Task: estimate the r²SCAN result for AlPt4Si3 (#6).
Answer: theoretical energy band gap 0.00 eV

Q: What does r²SCAN give for Na4Sc3NpSe8 (R-3m)?
A: The theoretical energy band gap is 0.71 eV.

Task: estimate the HSE06 result for Mg2SiO4 (#70).
Answer: theoretical energy band gap 5.99 eV
Experimentally, Mg2SiO4 (Pnma) has an optical gap of 8.4 eV (optical absorption and reflectivity).

Task: estimate the HSE06 result for C16H16O2 (#14).
Answer: theoretical energy band gap 1.54 eV

Q: What does r²SCAN give for NbAcCa2O6 (#7)?
A: The theoretical energy band gap is 3.99 eV.

Task: estimate the HSE06 result for Na2H2S (#139).
Answer: theoretical energy band gap 4.79 eV

Task: estimate the HSE06 result for ScPb2KCl8 (#10).
Answer: theoretical energy band gap 4.21 eV

Q: What does HSE06 give for NaBiCr2O8 (I-4m2)?
A: The theoretical energy band gap is 3.58 eV.